formula  symmetry  case  measured  functional  remark  result
HfTiNbN3  I4mm  -  -  GGA-PBEsol  -  cell parameter a 3.097 Å; c-axis lattice parameter 13.18 Å; mass density 9.492 g/cm3; mean nearest-neighbor separation 2.125 Å; shortest N nearest-neighbour distance 2.094 Å; longest N bond length in the first coordination shell 2.331 Å
PrOBr  P4/nmm  -  volume = 20.59 Å³/atom (293 K, diffraction)  GGA-PBE  -  mean atomic volume 23.7 Å3/atom
NbW2  I4/mmm  -  -  r²SCAN  -  density of states within about 0.2 eV of the Fermi energy 0.399 states/eV per atom
BN  P-6m2  -  -  r²SCAN  doubtful  directionally averaged hole effective mass (harmonic mean) 0.955 m_0
fluorite-type SnO2  Fm-3m  on the lattice of ZrO2  -  vdW-DF-cx  -  softest optical mode frequency at q = 0 (negative if unstable) 353.3 1/cm
NaAgTe  P4/nmm  -  -  r2SCANh  -  calculated electronic band gap 1.45 eV
pyrochlore Cd2Sb2O7  -  -  -  GGA-PBE  -  E_form -1.28 eV per atom
B2NP  R3m  -1% isotropic strain within the (0001) plane  -  PET-MAD-S 1.6 (machine-learned potential)  -  softest optical mode frequency at q = 0 (negative if unstable) 308.1 1/cm
Pb2TiSnO6  Amm2  -  -  SevenNet-0 (machine-learned potential)  -  G_Hill 32.02 GPa; Hill-averaged Young's modulus 83.87 GPa
C  -  two-dimensional crystal, biaxial strain ε∥ = -1.2%  -  LCBOP (force field)  -  ΔE vs. the undeformed cell 9.998 meV/atom; average in-plane stress σ2D (+ tensile, − compressive) -5.285 N/m
BaSrZrTiO6  Pmm2  +1.5% biaxial strain in the (001) plane  -  rSCAN  doubtful  directionally averaged hole effective mass (harmonic mean) 1.423 m_0
IrPtNi2Si4  Pm  -2% isotropic strain within the (100) plane  -  MACE-MPA-0 (machine-learned potential)  -  ΔE vs. the undeformed cell 9.282 meV/atom; average of the two in-plane principal stresses (tension taken as positive) -5.567 GPa
SrNiOTe  Cmcm  P = 6 GPa  -  r2SCAN+SOC  -  calculated electronic band gap 0.00 eV
CdGa2O4  I-4  P = 4 GPa  -  r²SCAN  -  me* 0.28 m_0
D019 Mn3Ga  -  in the Mn3Sn lattice  unstrained Mn3Ga (D0_19, P63/mmc): ordered moment = 2.4 μB (for Mn)  r²SCAN  -  density of states within about 0.2 eV of the Fermi energy 0.824 states/eV per atom; spin polarization near the Fermi level -51.93 %; maximum site-projected spin moment 3.481 Bohr magnetons
TaWS2Se2  P3m1  +0.5% biaxial strain in the (0001) plane  -  r2SCAN+rVV10  doubtful  density of states within about 0.4 eV of the Fermi energy 0.326 states/eV per atom